First-principles data

- Rh₅Sr₂B₄ [Fmmm, orthorhombic], c > b > a: r²SCAN a-axis length 5.541 Å, length of lattice vector b 10.062 Å, unit-cell parameter c 11.254 Å; vs experiment: a = 5.537, b = 10.006, c = 11.625 Å (diffraction, on the paper's own axes)
- rutile TiO2, (101) film strained 50% of the way to the lattice of SnO2, space group P1, the ideal rutile cell's axes: r2SCAN+rVV10 (remark: not checked against measurements; its symmetry isn't settled) cell length a 4.659 Å, length of lattice vector b 4.665 Å, unit cell parameter c 2.940 Å, V per formula unit 31.94 Å³, largest absolute difference between a cell angle and 90° 1.8 °
- rock salt AlN with Er on 8.33% of the cation sites, stress-free, one quasi-random Al44Er4N48 cell: r2SCAN+rVV10 (remark: not checked against measurements) a-axis lattice parameter 4.127 Å
- layered hexagonal phase of GaN with germanium on 12.5% of the cation sites and a compensating cation-vacancy concentration of 4.17% of those sites, constrained to stay flat, 0 GPa, Ga₄₀Ge₆N₄₈ quasirandom supercell, single configuration: r2SCAN+rVV10 (remark: not checked against measurements) a-axis lattice parameter 3.286 Å, c lattice parameter 4.707 Å
- AlN:Gd (16.7 cat%), layered hexagonal structure with the layers fixed flat, 0 GPa, Al₄₀Gd₈N₄₈ quasirandom supercell, single configuration: r²SCAN (remark: not checked against measurements) a-axis lattice parameter 3.420 Å, c lattice parameter 4.401 Å
- Al,Ge-codoped polar orthorhombic (Pca2_1) ZrO₂ with Al on 12.5% and Ge on 6.25% of the cation sites and compensating vacancies on 3.12% of the O sites, 0 GPa, Zr₂₆Al₄Ge₂O₆₂ quasirandom supercell, single configuration: LDA (remark: not checked against measurements; the polar phase is strongly distorted) a-axis lattice parameter 5.199 Å, unit-cell dimension along the b axis 4.974 Å, c lattice parameter 5.002 Å
- Sr-doped polar orthorhombic HfO₂ (Pca2₁) with Sr on 6.25% of cation sites, compensating vacancies on 3.12% of O sites, and the dopants filling adjacent cation planes normal to b in turn, Hf₃₀Sr₂O₆₂ supercell, cell shape and volume relaxed to zero stress: r2SCAN+rVV10 (remark: not checked against measurements) a-axis lattice parameter 5.257 Å, unit-cell dimension along the b axis 5.026 Å, c lattice parameter 5.093 Å
- calcium-substituted zincblende Al₀.₇₅Sc₀.₂₅N with a cation-site dopant fraction of 6.25% balanced by vacancies at 2.08% of the nitrogen positions, 0 GPa, Al₃₃Sc₁₂Ca₃N₄₇ quasirandom supercell, single configuration: r²SCAN (remark: not checked against measurements) a-axis lattice parameter 4.542 Å
- zinc blende AlN with Sr on 16.7% of the cation sites and Zr on 16.7% of the cation sites, stress-free, one quasi-random Al32Sr8Zr8N48 cell: LDA (remark: not checked against measurements) a-axis lattice parameter 4.611 Å
- polar orthorhombic (Pca21) HfO2, (101) film at -1% biaxial strain: GGA-PBEsol (remark: not checked against measurements) a-axis lattice parameter 5.227 Å, unit-cell dimension along the b axis 4.968 Å, c lattice parameter 5.038 Å
- Ni₃La₇ [P6₃mc, hexagonal]: r²SCAN a-axis length 10.029 Å, unit-cell parameter c 6.534 Å; vs experiment: a = 10.14, c = 6.475 Å (diffraction)
- AlN:B (16.7 cat%), layered hexagonal structure with the layers fixed flat, lattice-matched in plane to wurtzite (0001), biaxially strained by +1%, one SQS supercell (Al₄₀B₈N₄₈): LDA (remark: not checked against measurements) a-axis lattice parameter 3.032 Å, c lattice parameter 4.605 Å